Simulation summary

At the HSE06@PBE level, SnWO5 in I4mm (at 10 GPa) shows a computed lowest direct bandgap of 4.156 eV.
According to PBE+D3(BJ), TaPtS2Se2 in P-3m1 (+1% biaxial strain in the (0001) plane) has a length of lattice vector a of 3.546 angstrom, a length of lattice vector c of 10.94 angstrom, a crystallographic density D_x of 8.336 g/cc, an average distance from each atom to its closest neighbor of 2.499 angstrom, a shortest center-to-vertex distance in the Pt coordination polyhedron of 2.387 angstrom and a maximum distance from Pt to its first-shell neighbors of 2.387 angstrom.
According to MACE-MPA-0 (machine-learned potential), YPdSn in F-43m (remark: without LO-TO splitting) has an ω_max(Γ) of 137 cm^-1.
According to r2SCAN, wurtzite cadmium(II) sulfide has an electron effective mass m* of 0.16 mₑ. Experimentally, it has an electron mass of 0.2 m_e (0 K).
At the LDA+U level, RbZnF3 (rubidium zinc fluoride) in Pm-3m (constrained to the RbCdF3 lattice) shows a wavenumber of the lowest-lying optical phonon at the Brillouin zone centre (negative if imaginary) of -144.5 cm^-1, a mean clamped-ion dielectric constant of 2.461, an isotropically averaged refractive index n(λ → ∞) of 1.569 and an optical anisotropy Δn (n_e − n_o) of 0.000.
According to mBJ, Mg3Se2Te in P6_3mc has a computed VBM–CBM gap of 2.93 eV.
At the PBEsol level, CaRuO2Se in P4/mmm (at 15 GPa) shows a N(E) within ~0.2 eV of E_F of 0.497 states/eV per atom and a spin polarization around the Fermi energy of 9.46 %.
According to PBE+U, RbK5Cr2O7 in Pc has a mean atomic volume of 19.7 Å3/atom.
At the PBEsol level, WMo2Si6 in C222 (+1% biaxial strain in the (010) plane) shows a length of lattice vector a of 4.625 angstrom, a cell length b of 7.889 angstrom, a length of lattice vector c of 6.647 angstrom, a crystallographic density D_x of 7.453 g/cc, an average distance from each atom to its closest neighbor of 2.572 angstrom and a shortest center-to-vertex distance in the Si coordination polyhedron of 2.560 angstrom.
According to LDA, C in Fd-3m has a Poisson's ratio from the Hill-averaged bulk and shear moduli of 0.082, an empirically predicted hardness H_V of 81.45 GPa, a polycrystalline longitudinal sound velocity of 18.14 km s⁻¹, a v_t (polycrystal) of 12.24 km s⁻¹ and a Debye temperature Θ_D from the average sound velocity of 2248 K. As measured, it has a Poisson's ratio of 0.07 (diamond, indenter), a hardness of 8000 kgf/mm² (diamond), a longitudinal speed of sound of 18.15 km/s (295 K, Voigt-Reuss-Hill average of measured elastic constants), a transverse speed of sound of 12.8 km/s (diamond) and a Debye temperature of 1860 K (diamond, 3-layer polytype, calorimetric, fitted where Cm = half of 3R).
According to MACE-MPA-0 (machine-learned potential), MgZn4O5 in I-4 (-2% isotropic strain within the (001) plane) has a mean atomic volume of 12.2 Å3/atom.
At the PBEsol level, TaSbO5 in P2/m (+2.4% (001) biaxial strain, out-of-plane dimension fixed) shows a computed VBM–CBM gap of 0.28 eV.
According to PBE+U, Sr3MnSb2O9 in P6_3/mmc has a computed E_g sampled on the k-grid (possibly larger than the full-zone gap, set to 0 when less than 0.1 eV) of 1.26 eV.
At the PBEsol level, cubic LaAlO3 in Pm-3m (-1.5% uniaxial strain along [111]) shows a length of lattice vector a of 3.770 angstrom, a crystallographic density D_x of 6.632 g/cc, an average distance from each atom to its closest neighbor of 2.038 angstrom, a shortest center-to-vertex distance in the Al coordination polyhedron of 1.885 angstrom, a maximum distance from Al to its first-shell neighbors of 1.885 angstrom and a mean transverse strain ε_trans of 0.311 %. In experiments on unstrained LaAlO3 (E2_1 (perovskite type), Pm-3m), a = 3.79 Å (listed as cubic, diffraction). In experiments on unstrained LaAlO3 (rhombohedral perovskite, R-3c), the density is 6.51 g/cm³.
According to PBE0, ZrSi3O8 in C2/m has a computed VBM–CBM gap of 5.57 eV.
At the BLYP level, Ca2BiTaO6 in P4/mmm shows an E_form of -2.38 eV/atom.
According to PET-OMat-S (machine-learned potential), Y2In3BAs6 in Cm has a wavenumber of the lowest-lying optical phonon at the Brillouin zone centre (negative if imaginary) of -88.46 cm^-1.
According to PBE, NbW2Mo2 in Cm (+2.4% isotropic strain within the (001) plane) has a N(E) within ~0.2 eV of E_F of 0.478 states/eV per atom, a strain energy of 22.67 meV per atom and an average in-plane stress (σ_xx + σ_yy)/2 (tensile > 0) of 9.334 GPa.
According to r2SCAN, Au2ZnSiS4 in I-42m (at 6 GPa) has an electron effective mass m* of 0.17 mₑ.
According to PBE+D3(BJ), InGaS2 in P-6m2 (remark: doubtful) has a mean clamped-ion dielectric constant of 6.813 and an isotropically averaged refractive index n(λ → ∞) of 2.610.
According to PBE, Na3LiS4 in P-3m1 (remark: doubtful: it includes the strain energy of another functional's geometry) has an E_form of -0.84 eV/atom.
According to rev-vdW-DF2, ScBN2 in P-6m2 has a crystallographic density D_x of 3.175 g/cc, an average distance from each atom to its closest neighbor of 1.857 angstrom, a length of lattice vector a of 3.216 angstrom, a length of lattice vector c of 4.891 angstrom and an average Sc-site bond length (3 nearest neighbors) of 1.857 angstrom.
According to PET-OMAD-S (machine-learned potential), AsCuS2 in P3m1 has an elastic tensor component C44 of 23.11 GPa, a Poisson's ratio from the Hill-averaged bulk and shear moduli of 0.362, a polycrystalline longitudinal sound velocity of 5.151 km s⁻¹, a v_t (polycrystal) of 2.393 km s⁻¹ and a Debye temperature Θ_D from the average sound velocity of 308.1 K.
According to PBEsol, Al8P4Sb3As in R3m (-1.5% biaxial strain in the (0001) plane) has a length of lattice vector a of 8.010 angstrom, a length of lattice vector c of 20.17 angstrom, a crystallographic density D_x of 3.467 g/cc, an average distance from each atom to its closest neighbor of 2.422 angstrom, a shortest center-to-vertex distance in the Al coordination polyhedron of 2.348 angstrom and a maximum distance from Al to its first-shell neighbors of 2.626 angstrom.